BaRhCoP2 (space group I-4m2); r2SCAN (remark: without LO-TO splitting); ω_max(Γ) 379 cm^-1
MnCu2Al Heusler alloy; PBEsol (remark: without LO-TO splitting); ω_max(Γ) 291 cm^-1
Cr3C (space group Immm); HSE06; softest optical mode frequency at q = 0 (negative if unstable) 161.9 cm^-1
MnRhPtAl (space group F-43m); rSCAN; electronic density of states near the Fermi level (within about 0.2 eV) 0.281 states/eV per atom; ⟨v_F⟩ 6.727 10⁵ m/s; degree of spin polarisation around E_F 38.51 %; highest spin magnetic moment among all atomic sites 3.958 μB
CaLaYZn (space group I4/mmm); PBEsol; elastic tensor component C33 40.56 GPa; elastic tensor component C44 24.64 GPa; Poisson's ratio (Hill) 0.243; polycrystalline longitudinal sound velocity 3.615 km s⁻¹; aggregate shear-wave velocity V_S 2.107 km s⁻¹; Debye temperature Θ_D from the average sound velocity 223.6 K
KScTe2 (space group R-3m); PBEsol; E_form -1.25 eV atom⁻¹
Pb3Ge2Sn (space group P3m1); r²SCAN+SOC (remark: doubtful: it relaxed to a cell whose proportions differ from the given one's by over 8%); atomic volume 34.1 Å³/atom
NaCd2GaSe2S2 (space group Fmm2); PBEsol; atomic volume 25.4 Å³/atom
HfMnAu4 (space group P4/mmm); PBEsol; elastic tensor component C13 130.4 GPa; elastic tensor component C33 256.6 GPa; elastic tensor component C44 61.37 GPa; highest spin magnetic moment among all atomic sites 3.995 μB; Poisson's ratio (Hill) 0.367
L12 Ni3Ge (space group Pm-3m), (111)-plane biaxial strain: -3%; LDA+SOC; ⟨v_F⟩ 1.523 10⁵ m/s
Ca2CuO3 (dicalcium cuprate) (space group Immm); WC; electronic density of states near the Fermi level (within about 0.2 eV) 0.119 states/eV per atom
ordered Hf0.5Zr0.5TaGe (space group I4mm); optB86b-vdW; atomic volume 18.3 Å³/atom
NiCuAl2 (space group P4/mmm); AM05; calculated VBM–CBM gap 0.00 eV
Al2PbBr6 (space group R3), on the lattice of Ga2PbBr6; HSE06+D3; softest optical mode frequency at q = 0 (negative if unstable) 26.40 cm^-1
Ga2AlP2As (space group Cm), +1.6% uniaxial strain along [100]; r2SCAN; ε_s 11.4
Cu2CdSiS2Te2 (space group C2); WC; directionally averaged hole effective mass (harmonic mean) 0.228 mₑ
Zr2MnCo6Sn3 (space group Immm); PET-OMat-S (machine-learned potential); softest optical mode frequency at q = 0 (negative if unstable) 101.7 cm^-1
AuAlSe2 (space group P-4m2); HSE06; calculated min. direct gap 0.699 eV
LuRu3B2 (space group P6/mmm); LDA; electronic density of states near the Fermi level (within about 0.2 eV) 0.612 states/eV per atom
CrNi5 (space group Cmmm); r²SCAN+rVV10; electronic density of states near the Fermi level (within about 0.2 eV) 1.028 states/eV per atom; degree of spin polarisation around E_F 5.32 %; highest spin magnetic moment among all atomic sites 2.431 μB
NbRu5 (space group P-62m); r²SCAN+rVV10; calculated VBM–CBM gap 0.00 eV
rutile tin dioxide (space group P42/mnm), (100)-plane biaxial strain: +1.5%; QSGW; calculated VBM–CBM gap 3.71 eV; vs expt.: unstrained SnO2 (rutile, P42/mnm): band gap 3.8 eV (powder, UV-vis-NIR diffuse reflectance)
ordered BaS0.2Se0.8 (space group Immm); GW (G0W0@r²SCAN) (remark: doubtful: differences from other cells or methods may come from unequal k-meshes, smearings or other settings); calculated VBM–CBM gap 3.14 eV
Zr2Te3SeCl4 (space group Cm), [100], [010] shear strain component = +3%; LDA; calculated min. direct gap 0.966 eV
InAl2P3 (space group I-4m2), +3% [001] uniaxial strain; TASK; calculated VBM–CBM gap 2.37 eV
Ba2Cu3AgO4 (space group C2/m), -1% uniaxial strain along [010]; r2SCAN; distance from Ag to its farthest first-shell neighbor 2.098 Å; average transverse strain 0.262 %
Al4As3Bi (space group Amm2); PBEsol; Debye temperature Θ_D from the average sound velocity 310.2 K
ScPdCdZn (space group F-43m); PBEsol; elastic tensor component C44 45.21 GPa; free-carrier plasma energy averaged over all directions 5.306 eV; (ρλ)_avg over directions 10.37 10⁻¹⁶ Ω m²; Poisson's ratio (Hill) 0.408
CaAuAs (space group P-6m2); mBEEF; calculated VBM–CBM gap 0.00 eV
Ag2InBS4 (space group I-4), (001)-plane biaxial strain: +3%; PET-OMat-S (machine-learned potential); energy difference ΔE with respect to the unstrained lattice 6.840 meV/atom; average in-plane stress (tensile positive) 1.712 GPa
VB (vanadium monoboride) (space group I41/amd); MACE-MPA-0 (machine-learned potential); E_form -0.82 eV atom⁻¹; vs expt.: VB (Cmcm): formation enthalpy -138.49 kJ/mol, or -0.71768 eV/atom (298 K)
epsilon-Au3In, (001)-plane biaxial strain: +1.5%; PBEsol; softest optical mode frequency at q = 0 (negative if unstable) 48.79 cm^-1